First-principles data

- rhombohedral Mg2Zn3Se4Te [R3m], [1-100] axis strained uniaxially by -3.6%: r²SCAN (remark: without LO-TO splitting) ω_max(Γ) 343 cm^-1
- trigonal Hg2Zn2S3Se [P3m1]: r²SCAN volumetric mass density 6.270 g/cm³, mean nearest-neighbor separation 2.424 Å, lattice parameter along the a axis 4.006 Å, c-axis lattice parameter 13.47 Å, mean distance between the mercury site and the 4 closest atoms 2.579 Å
- InGaAlP3 [Imm2]: DD-r2SCANH calculated Eg 2.4 eV
- cubic RuPdGa2 [Fm-3m]: HSE06 DOS within ~0.2 eV of EF 0.312 states/eV per atom, ⟨vF⟩ 6.153 10⁵ m/s, polycrystalline shear modulus in the Voigt-Reuss-Hill approximation 65.61 GPa, E_VRH 176.9 GPa, elastic tensor component C11 259.0 GPa, elastic tensor component C12 161.7 GPa
- cubic Rb2MgCdF6 [Fm-3m]: HLE17 (remark: doubtful) directionally averaged hole effective mass (harmonic mean) 3.961 m_0
- Na2YBiO4 [P2/m]: SevenNet-l3i5 (machine-learned potential) formation energy per atom -2.0 eV per atom
- HgMoO4 [C2/c], +1.6% uniaxial strain along [100]: r²SCAN static dielectric constant ε0 12
- trigonal Sc2InGaO6 [P-3m1], at p = 1.5 GPa: PBEsol calculated Eg 2.2 eV
- cubic Ca3AuN [Pm-3m], [001] axis strained uniaxially by +1.2%: optB88-vdW DOS within ~0.2 eV of EF 0.515 states/eV per atom, elastic strain energy 1.033 meV per atom, applied uniaxial stress (σ > 0 for tension) 1.249 GPa
- rhombohedral ScRhZnCd3 [R3m]: PET-OMAD-S (machine-learned potential) (remark: doubtful: the cell and its end members may not have kept one structure) E_mix (ref. ScRhZn4 and ScRhCd4, both F-43m) 23.23 meV per atom
- A15 V3Ge [Pm-3n]: LDA atomic volume 13 Å3/atom [measured: volume 13.48 Å³/atom (diffraction)]
- tetragonal YMn2Sn2 [I4/mmm]: HSE06 (remark: not the ground state) frequency of the lowest Γ-point optical mode (negative values denote imaginary frequencies) 70.94 cm^-1
- cubic ZrCu2Ga [Fm-3m], uniaxial ε_[111] = -2.25%, ε⊥ = 0: HISS+SOC DOS within ~0.2 eV of EF 0.221 states/eV per atom, ⟨vF⟩ 9.871 10⁵ m/s, elastic strain energy 5.874 meV per atom, applied uniaxial stress (σ > 0 for tension) -5.974 GPa
- BaSiF6 [R-3m]: PBEsol static dielectric constant ε0 9
- monoclinic ZrSnSe2Te2 [Pm]: rVV10 atomic volume 30 Å3/atom
- monoclinic Ag6In [C2/m]: LDA calculated Eg 0.0 eV